Computed values

1. Al₂Fe₂TbB (space group P4/mmm): r2SCAN meta-GGA cell volume per atom 15 Å3/atom
2. Y12FeCo4Pb (space group Immm): r2SCAN meta-GGA cell volume per atom 25 Å3/atom
3. Mg₂S₂O₄ (space group P222₁): r2SCAN+rVV10 cell volume per atom 14 Å3/atom
4. SnZnSiO₅ (space group P2₁/c): r2SCAN+rVV10 cell volume per atom 12 Å3/atom
5. GaThSi (space group P6/mmm): r2SCAN meta-GGA cell volume per atom 21 Å3/atom
6. CuKS (space group Cmcm): r2SCAN+rVV10 cell volume per atom 26 Å3/atom
7. ScGa2N3 (space group P3m1): r2SCAN meta-GGA cell volume per atom 11 Å3/atom
8. ZrCr₂YO₆ (space group P2₁): r2SCAN meta-GGA cell volume per atom 11 Å3/atom
9. MnCrAsF (space group P2₁/m): r2SCAN+rVV10 cell volume per atom 14 Å3/atom
10. Ga₂In₄Co₆Sc (space group P6/mmm): GGA-PBEsol cell volume per atom 15 Å3/atom
11. CaB₂TeO₆ (space group P2₁/c): r2SCAN meta-GGA cell volume per atom 12 Å3/atom
12. NiV₂SbPo (space group P-6m2): r2SCAN meta-GGA cell volume per atom 19 Å3/atom
13. AgFeO₄Se (space group Pnma): r2SCAN+U+rVV10 cell volume per atom 13 Å3/atom
14. NaLi₂NiCO₇P (space group P2₁): r2SCAN+U cell volume per atom 10 Å3/atom
15. MnTaSi₂ (space group P2₁): r2SCAN meta-GGA cell volume per atom 14 Å3/atom
16. NiMo (space group P4/nmm): r2SCAN meta-GGA cell volume per atom 13 Å3/atom
17. VNbO₄F₂ (space group P2₁/c): r2SCAN meta-GGA cell volume per atom 16 Å3/atom
18. NaFeO2 (space group P31c): r2SCAN meta-GGA cell volume per atom 16 Å3/atom [measured: NaFeO2 (Pna21): volume = 13.60 Å³/atom (diffraction)]
19. Sn₂Co₂Ge (space group Cmcm): r2SCAN meta-GGA cell volume per atom 18 Å3/atom
20. GaInSe₃ (space group Cc): r2SCAN+rVV10 cell volume per atom 26 Å3/atom
21. ZrOsTe (space group F-43m): r2SCAN meta-GGA cell volume per atom 21 Å3/atom
22. AlCo₈Si₄ (space group R-3m): GGA-PBEsol cell volume per atom 10 Å3/atom
23. rhombohedral germanium telluride: r2SCAN+rVV10 cell volume per atom 27 Å3/atom [measured: GeTe (Fm-3m): volume = 26.81 Å³/atom (diffraction)]
24. Sn2NbTe6 (space group P2): r2SCAN+rVV10 cell volume per atom 31 Å3/atom